CoFeRuSi (F-43m) by GGA-PBE → average vF 3.589 10⁵ m/s, maximum atom-resolved spin moment 2.953 Bohr magnetons
WO3 (Pm-3m) by r²SCAN (remark: without LO-TO splitting) → highest phonon wavenumber at q = 0 (without LO–TO splitting) 588 cm-1
Mn6O (P-31m), +0.5% uniaxial strain along [0001] by GGA-PBE → N(E) within ~0.2 eV of EF 1.147 states/eV per atom
ZrSb2 (Fddd), -0.75% biaxial strain in the (100) plane by r²SCAN → N(E) within ~0.2 eV of EF 0.602 states/eV per atom
Ba2HgZnO4 (P2), +4.5% biaxial strain in the (100) plane by GGA-PBE → direction-averaged in-plane stress σip (positive for tension) 4.179 GPa
NaRbSeO4 (P-3m1) by GGA-PBEsol → E_f -1.37 eV atom⁻¹
SnZnCl6 (R-3) by GGA-PBE (remark: without LO-TO splitting) → highest phonon wavenumber at q = 0 (without LO–TO splitting) 288 cm-1
ordered Ta1.5Nb0.5O5 (Pm) by LDA → calculated energy gap 1.70 eV
InGaSe2 (R3m), +1.5% uniaxial strain along [1-100] by r2SCAN+D3(BJ) → lowest zone-centre optic mode frequency (negative when imaginary) 47.59 cm-1
ordered HgS0.5Se0.5 (P3m1), (0001) plane strained biaxially by -1% by GGA-PBE → calculated energy gap 0.00 eV
NbPb2InO6 (P4/mmm) by GGA-PBEsol → calculated energy gap 0.85 eV
MgZn2O3 (P3m1), +3% biaxial strain in the (0001) plane, other dimensions held by HSE06@PBE → calculated minimum vertical band gap 2.818 eV [measured: MgZn2O3 (alloy, P63mc): band gap 3.99 eV (film, optical transmission)]
rhombohedral NbKO3 (R3m), uniaxially strained by +0.5% along [11-20] by GGA-PBE → static dielectric constant κ 30.8 [measured: unstrained NbKO3 (Amm2): static permittivity 700 (293 K, approximate value)]
AlW7 (P2/m) by EAM (force field) (remark: without LO-TO splitting) → highest phonon wavenumber at q = 0 (without LO–TO splitting) 319 cm-1
Sn3Ca2BaO9 (P4/mmm) by optB88-vdW → CBM effective mass 0.15 m0
zinc-blende CuO, 1 GPa by GGA-PBE → volume per atom 11.6 Å3/atom [measured: CuO (C2/c) at ambient pressure: volume 10.13 Å³/atom (diffraction)]
ordered Hf0.5Zr0.5SiO4 (I-4), uniaxially strained by +2% along [001] by GLLB-SC → calculated energy gap 7.57 eV
rhombohedral Al4C3, (0001) plane strained biaxially by -1.5% by GGA-PBEsol → strain-induced change in total energy 7.327 meV atom⁻¹, direction-averaged in-plane stress σip (positive for tension) -7.002 GPa
ordered Cd1.5Mg0.5SnO4 (Pm), (100) plane strained biaxially by -1% by PW91 (remark: doubtful) → directionally averaged hole effective mass (harmonic mean) 2.846 m0
WZrO5 (I4mm), 7.5 GPa by LDA → volume per atom 18.2 Å3/atom
GaAl4B7N12 (P3m1) by GGA-PBEsol → E_f -0.96 eV atom⁻¹
Hf4Ti2C3N3 (Pm), +4.5% shear strain between [001] and [010] by GGA-PBEsol → N(E) within ~0.4 eV of EF 0.269 states/eV per atom, strain-induced change in total energy 14.30 meV atom⁻¹, shear stress component 9.118 GPa
CO2 (Fd-3m) by GGA-PBEsol → volume per atom 10.5 Å3/atom [measured: CO2 (Pa-3): volume 14.82 Å³/atom (150 K, diffraction)]
MoW2O9 (Cmmm), (001) plane strained biaxially by +1.2% by GGA-PBE → volume per atom 15.5 Å3/atom
Ge3N4 (I-43d) by PET-OMAD-S (machine-learned potential) → lowest zone-centre optic mode frequency (negative when imaginary) 141.2 cm-1
ZrPtSi4 (Amm2) by LDA (remark: doubtful: it includes the strain energy of another functional's geometry) → E_f -0.34 eV atom⁻¹
cubic Pt3Al by AM05 → calculated energy gap 0.00 eV
ordered W0.5Mo0.5S1.5Te0.5 (P3m1), (0001)-plane biaxial strain: -4.5%, cell clamped out of plane by HSE06@PBE → calculated energy gap 0.91 eV
rutile GeO2 by GW (G0W0@PBE) → calculated energy gap 3.64 eV [measured: band gap 4.68 eV (rutile, 10 K, optical absorption)]
PbCsFBr2 (P4/mmm), uniaxially strained by -0.75% along [110] by LDA → average lateral strain 0.305 %
ordered Si0.5Ge0.25Sn0.25 (Cm), (001) plane strained biaxially by -1% by GFN1-xTB (tight binding) → strain-induced change in total energy 2.308 meV atom⁻¹, direction-averaged in-plane stress σip (positive for tension) -1.416 GPa
CoRu (Pm) by GGA-PBEsol → net spin moment 0.43 μ_B/atom